## beta-TiCl3
r²SCAN+rVV10 results
cell volume per atom: 23.8 Å³ per atom
measured: volume 24.77 Å³/atom (diffraction)

## IrSeI [P42/mmc]
rev-vdW-DF2 results
cell volume per atom: 26.2 Å³ per atom